According to r2SCAN+U, SrFe2Si2O8 (P-3) has a max. atomic moment of 3.77 μB, a magnetisation μ0M of 0.00 T and an energy change from FM to the most stable non-FM ordering of -3 meV per magnetic atom. According to r2SCAN+rVV10, NiMn2VO6 (R-3) (remark: the magnetic order is undecided) has a max. atomic moment of 3.73 μB, a magnetisation μ0M of 0.60 T, an unsigned degree of spin polarisation at EF of 100 % and an energy change from FM to the most stable non-FM ordering of -45 meV per magnetic atom. According to DFT (PBE), Cs3AcBr6 (P21/c) has a density of 3.70 g cm⁻³, an energy relative to competing phases of 11 meV/atom and a cohesive energy of the solid of 3.36 eV/atom. At the DFT (r2SCAN) level, Zr5Al3O (P63/mcm) shows an E_form of -1.0 eV/atom. According to r2SCAN+rVV10, CsHgBr3 (P63/mmc) has a density of 5.56 g cm⁻³ and a cohesive energy of the solid of 2.37 eV/atom. According to r2SCAN+U, FePO4 (C2221) has a mean atomic volume of 15 Å³ per atom. Experimentally, FePO4 (P3121) has a volume of 13.66 Å³/atom (293 K, diffraction). According to DFT (r2SCAN), TaRuPt (I4mm) has an incompressibility of 249 GPa. According to r2SCAN+U+rVV10, Mn2GeO5 (C2/c) has a density of 5.46 g cm⁻³ and an energy relative to competing phases of 60 meV/atom. At the DFT (r2SCAN) level, wurtzite MgS (P63mc) (gap: HSE06, wavelength: 589, thickness: 500) shows a computed Kane energy parameter of the lowest vertical band-to-band transition of 3.94 eV. At the r2SCAN+rVV10 level, AsSI (C2/m) shows a density of 4.68 g cm⁻³, an energy relative to competing phases of 25 meV/atom and a cohesive energy of the solid of 2.71 eV/atom. At the r2SCAN+rVV10 level, Ge2SeI2 (R-3m) shows a density of 5.37 g cm⁻³, an energy relative to competing phases of 46 meV/atom and a cohesive energy of the solid of 2.98 eV/atom. According to DFT (r2SCAN), Hf6Ir8Be8Si7 (Fm-3m) has a net magnetic moment μ of 0.0 μB/atom.